{"compound": "Fe2OF3", "space_group": "Cmcm, no. 63", "method": "CHGNet 0.3.0 (machine-learned potential)", "remark": "not the ground state", "volume [Å³ per atom]": 12.2}
{"compound": "rhombohedral MoS2", "system": "shear strain of +1.5% between the [0001] and [11-20] directions", "method": "SevenNet-l3i5+D3(BJ) (machine-learned potential)", "remark": "without LO-TO splitting", "highest zone-center phonon [cm⁻¹]": 460, "experiment": "unstrained MoS2 (P63/mmc): highest zone-centre phonon 470 cm⁻¹ (300 K, infrared reflectivity)"}